Computed values

Q: What does PBEsol give for Y3GaSi3 (100) (Imm2) (9.7 Å thick film)?
A: The D(E) averaged from about 0.2 eV below to about 0.2 eV above E_F is 0.664 states/eV per atom.

Task: estimate the HLE16 result for Hf2N2Se (100) (Immm) (5.3 Å thick film).
Answer: vacuum work function 4.91 eV

Q: What does r2SCAN give for cadmium substituting for indium (site 6 of 6) in ZnIn6GeN8 (Pm) (sublattice concentration 1/12)?
A: The energy of substitution is 2.31 eV.

Q: What does TASK give for tellurium substituting for phosphorus (next to 1 Al and 3 In) in InAl3P2As2 (R3m) (sublattice concentration 1/8)?
A: The calculated width of the largest electronic gap close to E_F is 1.895 eV and the calculated energy of the lowest unoccupied state relative to the highest occupied state is 0.000 eV.

Task: estimate the vdW-DF-cx result for arsenic substituting for molybdenum (site 1 of 2) in molybdenum mononitride (P63/mmc) (sublattice concentration 1/16).
Answer: D(E) averaged from about 0.4 eV below to about 0.4 eV above E_F 0.394 states/eV per atom

Q: What does HSE06 give for a neutral yttrium vacancy in YAlSi (I41md) (30-atom supercell, elemental reference states) (remark: doubtful: it includes the strain energy of another functional's geometry)?
A: The formation energy E_f is 3.55 eV.

Task: estimate the rev-vdW-DF2 result for Ti3Nb3GeSi2 (10-10) (P-62m) (5.9 Å thick film).
Answer: D(E) averaged from about 0.2 eV below to about 0.2 eV above E_F 1.271 states/eV per atom

Q: What does vdW-DF-cx give for a two-dimensional (2D) nanosheet of WMo2S5Te (Cm) (1-layer) (remark: doubtful)?
A: The E_vac − E_CBM is 3.70 eV.

Q: What does SevenNet-0 (machine-learned potential) give for CaPb3Ge2O8 (C2)?
A: The max. Γ phonon freq. (computed cell) is 713.9 cm⁻¹.

Task: estimate the r2SCAN result for gallium substituting for zinc in pyrite-type zinc peroxide (sublattice concentration 1/16) (remark: doubtful: the cells may be in different spin or electronic states, so their differences needn't come from the stated change).
Answer: calculated width of the largest electronic gap close to E_F 2.252 eV
In the lab, ZnO2 (Pa-3) shows a band gap of 4.6 eV (nanostructure, optical absorption).

Task: estimate the HSE06 result for Nb4V2Mo3 (P-3m1).
Answer: calculated E_g 0.00 eV

Q: What does DD-PBE0 give for a neutral hydrogen vacancy (site 2 of 2) in HfSeH2 (R3m) (32 atoms/cell) (remark: doubtful)?
A: The M_tot per cell is 0.500 μB and the largest single-site spin moment (m_max) is 0.027 μB.

Q: What does PBEsol give for the (10-10) surface of RhPdAs (P-62m) (5.6 Å film)?
A: The vacuum work function is 4.72 eV.

Q: What does LDA give for a neutral vanadium-on-molybdenum antisite defect in V6MoFe (Pm-3) (32-atom supercell, elemental reference states) (remark: doubtful: it includes the strain energy of another functional's geometry)?
A: The formation energy E_f is 0.03 eV.

Q: What does PBEsol+SOC give for L21 GdCu2In (110) (7.0 Å thick film)?
A: The magnetic moment is 1.81 μ_B/atom.

Q: What does r2SCAN-L give for a neutral Pd vacancy (site 5 of 5) in PtPd12In3 (P4/mmm) (32-atom cell, from the pure elements) (remark: doubtful: it includes the strain energy of another functional's geometry)?
A: The formation energy E_f is 0.90 eV.